Sb3Al2AsN2P2 in #8 (on the lattice of In3Al2AsN2P2) was studied in PBEsol, where its average nearest-neighbor distance equals 2.141 angstrom.
Cu2ZnCl4 in P-42m was studied in HSE06, where its effective mass of electrons equals 0.37 m_0.
Within HSE06, SrGa2Te4 in #97 is found to have a calculated VBM–CBM gap of 1.05 eV. Experimentally, SrGa2Te4 (I4/mcm) has a band gap of 0.93 eV (powder, 295 K, diffuse reflectance).
LiAg5In2Al4Se12 in #82 was studied in r2SCAN (remark: doubtful), where its reciprocal of the direction-averaged inverse hole effective mass equals 0.550 m_0.
Within LDA, tetradymite (Bi2Te2S) in R-3m (-1% uniaxial strain along [11-20]) is found to have a mean atomic volume of 30.1 Å^3/atom. When unstrained Bi2Te2S (R-3m) is measured, the volume is 32.29 Å³/atom (diffraction).
Within PBEsol, MoVIr2 in P4/mmm is found to have a Debye temperature (elastic) of 436.9 K.
Mg3Sc6Hf2Ti in #65 was studied in r2SCAN+D3(BJ), where its formation energy per atom equals -0.02 eV atom⁻¹.
Within PBEsol, MgBeZnTe3 in #156 is found to have a static dielectric constant of 9.5.
HfIr7 in Fm-3m was studied in MACE-MPA-0 (machine-learned potential), where its B_0 equals 332 GPa.
RbKSe5 in #8 was studied in HSE06, where its calculated minimum vertical band gap equals 1.637 eV.
Within MN15-L, IrPt2Ag in #47 (on the lattice of IrPt2Cu) is found to have a DOS within ~0.2 eV of E_F of 0.942 states/eV per atom and a mean Fermi velocity ⟨v_F⟩ of 3.179 10⁵ m/s.
Within PBEsol, InAl3P3As in #156 is found to have a lowest zone-center optical phonon frequency (negative if imaginary) of 53.56 cm⁻¹, a direction-averaged optical dielectric constant of 9.152, an orientationally averaged refractive index in the long-wavelength limit of 3.025 and a birefringence Δn (n_e − n_o) of 0.084.